{"compound": "InAsS4", "space_group": "I-4", "system": "Ru_As, 1 in 5", "method": "MS0", "calculated largest energy gap near the Fermi level [eV]": 0.812, "calculated energy of the lowest unoccupied state relative to the highest occupied state [eV]": 0.812}
{"compound": "CoC4N2H8O4", "space_group": "C2/m", "system": "two-dimensional (2D) nanosheet, 2 layers", "method": "rVV10", "VBM depth below vacuum [eV]": 4.83}
{"compound": "ordered In0.5Ga0.5N", "system": "(100) thin film, about 8 Å thick ({11-20} on the underlying hexagonal axes), with Y for the outermost In", "method": "HSE", "calculated lowest direct band-gap energy E_dir [eV]": 2.056}
{"compound": "SrEuCa12", "space_group": "R-3", "method": "MACE-MPA-0 (machine-learned potential)", "volume [Å^3/atom]": 42.9}
{"compound": "Mn2Sn3O8", "space_group": "C2/m", "method": "HSE12s", "magnetic moment per atom [μ_B/atom]": 0.77}
{"compound": "ordered Cd0.5Hg0.5S0.25Se0.75", "space_group": "R3m", "system": "P_Se (next to 3 Cd and 1 Hg), 1 in 12", "method": "r²SCAN", "calculated energy of the lowest unoccupied state relative to the highest occupied state [eV]": 0.000}
{"compound": "Ru3Co7Cu4", "space_group": "P3m1", "method": "PET-OMat-S (machine-learned potential)", "E_f [eV/atom]": 0.14}
{"compound": "K2HgGeSe4", "space_group": "I-42m", "method": "GGA-PBEsol", "volume [Å^3/atom]": 27.0}
{"compound": "Nb4W3Mo4", "system": "(110) thin film, about 9 Å thick (on the ordered crystal's own axes), with Ta for the outermost W", "method": "MS0", "calculated E_gap [eV]": 0.00}
{"compound": "Pb3Se2Te", "space_group": "P-3m1", "method": "HSE", "unit cell dimension a [Å]": 4.444, "c-axis lattice parameter [Å]": 10.89, "crystal density [g/cm^3]": 8.091, "average distance from each atom to its closest neighbor [Å]": 3.120, "minimum interatomic distance [Å]": 3.096}
{"compound": "HfPdCuIn", "space_group": "F-43m", "method": "GGA-PBEsol", "density of states within about 0.4 eV of the Fermi energy [states/eV per atom]": 0.390}
{"compound": "Ca4Pt4SiGe3", "space_group": "R3", "method": "GGA-PBEsol", "E_f [eV/atom]": -0.88}
{"compound": "Fe4AlSi3", "space_group": "P4/mmm", "system": "In_Al, 1 in 4", "method": "r²SCAN", "substitutional energy [eV]": 3.21}
{"compound": "V3W3Cr2(010)", "space_group": "Immm", "system": "6.4 Å film", "method": "GGA-PBEsol", "surface energy γ [J m-2]": 3.40}
{"compound": "Ta3Nb2V2N7", "space_group": "P3m1", "system": "Sn substituting for Nb (site 1 of 2), 12.5% Sn", "method": "N12", "remark": "doubtful", "net μ_spin per cell [Bohr magnetons]": 0.172, "maximum site-projected spin moment [Bohr magnetons]": 0.016}
{"compound": "BV2", "space_group": "P-3m1", "method": "HSE", "calculated E_gap [eV]": 0.00}
{"compound": "YScIn2N4", "space_group": "P21/m", "system": "(010) surface, 8.3 Å film", "method": "HISS", "remark": "doubtful: it includes the strain energy of another functional's geometry", "surface energy γ [J m-2]": 2.37}
{"compound": "AgCuAu2Sn2", "space_group": "Cmme", "method": "HISS", "calculated E_gap [eV]": 0.00}
{"compound": "ScAu4Zn3", "space_group": "P4/mmm", "system": "Sc_Au⁰, 32-atom cell", "method": "HSE", "density of states within about 0.4 eV of the Fermi energy [states/eV per atom]": 0.304}
{"compound": "Ga2Se2Te", "space_group": "I4_1md", "system": "Hf_Ga, 1 in 12", "method": "HSE", "calculated largest energy gap near the Fermi level [eV]": 1.847, "calculated energy of the lowest unoccupied state relative to the highest occupied state [eV]": 0.000}
{"compound": "ordered ZrSe1.5Te0.5", "space_group": "C2/m", "system": "two-dimensional (2D) nanosheet, 1 layer", "method": "r²SCAN", "remark": "doubtful: it includes the strain energy of another functional's geometry", "E_f [eV/atom]": -1.43}
{"compound": "HfRhAs(10-10)", "space_group": "P-62m", "system": "22.9 Å film", "method": "GGA-PBEsol", "work function [eV]": 3.75}
{"compound": "tetragonal LiLuF4(101)", "system": "9.2 Å film", "method": "r²SCAN", "remark": "doubtful: the cell's symmetry or starting geometry may have kept it from a lower structure", "surface energy γ [J m-2]": 1.16}
{"compound": "ordered KTa0.5Nb0.5O3", "space_group": "Fm-3m", "method": "HSE", "GH [GPa]": 133.5, "E_VRH [GPa]": 329.9, "mixing enthalpy with respect to Pm-3m KTaO3 and Pm-3m KNbO3 [meV atom⁻¹]": 0.375, "Poisson's ratio (Voigt–Reuss–Hill average)": 0.235, "longitudinal sound speed in the polycrystalline material [km s⁻¹]": 8.099, "S-wave velocity of the polycrystalline material [km s⁻¹]": 4.764}
{"compound": "VRuCoGa(110)", "space_group": "F-43m", "system": "4.1 Å film", "method": "r²SCAN", "remark": "doubtful", "average distance from each atom to its closest neighbor [Å]": 2.364, "film thickness (nucleus to nucleus) [Å]": 2.515, "minimum interatomic distance [Å]": 2.282}
{"compound": "CsMnVCl6", "space_group": "P312", "system": "H_i⁰, 27-atom cell, from the pure elements", "method": "r2SCAN+rVV10", "remark": "doubtful: the reference from which the result counts may be unsound", "ΔEf [eV]": 0.35}
{"compound": "ordered Cd0.375Hg0.375Zn0.25Se", "space_group": "Cmm2", "system": "P_Se (next to 2 Cd, 1 Hg and 1 Zn), 1 in 16", "method": "GGA-PBEsol", "substitutional energy [eV]": 1.64}
{"compound": "ordered Cd0.2Hg0.4Zn0.4Se", "space_group": "F222", "system": "As_Se (next to 2 Hg and 2 Zn), 1 in 15", "method": "BEEF-vdW", "remark": "doubtful: it includes the strain energy of another functional's geometry", "substitutional energy [eV]": 1.53}
{"compound": "BaCrO4", "space_group": "Cmcm", "method": "HSE", "volume [Å^3/atom]": 18.0, "lab value": "BaCrO4 (Pnma): volume = 15.38 Å³/atom (diffraction)"}
{"compound": "IrPtNi2Si4", "space_group": "Pm", "system": "As substituting for Si (next to 2 Ir, 2 Ni, 2 Pt and 2 Si), 6.25% As", "method": "TPSS", "density of states within about 0.4 eV of the Fermi energy [states/eV per atom]": 0.288}
{"compound": "Ir2Co3(110)", "space_group": "I4/mmm", "system": "7.5 Å film", "method": "r²SCAN", "remark": "doubtful", "work function [eV]": 5.06}
{"compound": "LaPdAs", "space_group": "Cmcm", "method": "HSE", "remark": "doubtful: the average over energy may be far from the value at the Fermi level itself, and can even change the other way", "density of states within about 0.4 eV of the Fermi energy [states/eV per atom]": 0.374}